Calculated properties

Mo2Re2TaP5 (Amm2) (pressure: 7.5 GPa) was studied in PBE, where its maximum first-shell bond length around tantalum equals 2.475 angstrom and its relative volume variation equals -3.135 %. AlIn3PSb3 (R3m) was studied in PBEsol, where its heat of formation equals -0.01 eV atom⁻¹. NiCo11Mo2Ta2 (Amm2) was studied in EAM (force field), where its V/N equals 12.1 Å3/atom. Within r2SCAN, Zr2Au (I4/mmm) is found to have a V/N of 21.1 Å3/atom. When it is measured, the volume is 20.52 Å³/atom (diffraction).